Calculated properties

formula & symmetry & theory & average volume per atom [Å3/atom] & expt. \\
\hline
gold ruthenium molybdenum oxide Au2RuMoO6 & P3, trigonal & r2SCAN & 13 & - \\
monoclinic CoCrF$_7$ & C2/m & HSE06+D3 & 13 & - \\
orthorhombic TaCO$_4$ & Cmmm & r2SCAN+rVV10 & 16 & - \\
Ca3LaGaSb4 & P-43n & r2SCAN & 31 & - \\
orthorhombic ScAlZrSe$_5$ & Pmn2$_1$ & r2SCAN+rVV10 & 26 & - \\
Ca2La4Ni3N6 & I4mm & r2SCAN & 17 & - \\
orthorhombic BiVO$_4$ & Cmce & r2SCAN & 12 & BiVO4 (Pbcn): volume = 13.51 Å³/atom (diffraction) \\
trigonal Ti$_3$AlP$_4$ & P3m1 & r2SCAN+rVV10 & 17 & - \\